spinel Ni2GeO4, +3% [110] uniaxial strain; GGA-PBEsol; computed VBM–CBM gap 0.47 eV
rhombohedral La2Sb2Te3 [R-3m, No. 166]; HISS; computed VBM–CBM gap 0.00 eV
Rb2SnSb2 [Ibam]; HSE; Debye temperature ΘD from the average sound velocity 117.7 K
orthorhombic SrCu2SiTe4 [I222, No. 23]; r²SCAN; R at 589 nm 31.03 %; refractive index at 589 nm 3.432; extinction coefficient at 589 nm 0.512; refractive index at 193 nm 1.534; extinction coefficient at 193 nm 2.122
tetragonal Co3GeTe4 [I-42m, No. 121]; r2SCAN+rVV10; computed VBM–CBM gap 0.00 eV
hexagonal Ti2CrRuN4 [P-6m2, No. 187]; GGA-PBEsol; bulk modulus K 305 GPa
tetragonal Al5PtPd2 [I4/mmm, No. 139]; r²SCAN; electronic DOS in a window of about ±0.2 eV centered on the Fermi energy 0.203 states/eV per atom; Hill shear modulus 66.57 GPa; modulus of elasticity (Hill average) 174.6 GPa; elastic modulus C11 238.8 GPa; elastic modulus C12 115.0 GPa; elastic modulus C13 123.5 GPa
cubic TiO2 [Fd-3m, No. 227]; GGA-PBEsol; average volume per atom 24.2 Å^3/atom [experiment: TiO2 (P42/mnm): volume = 10.38 Å³/atom (diffraction)]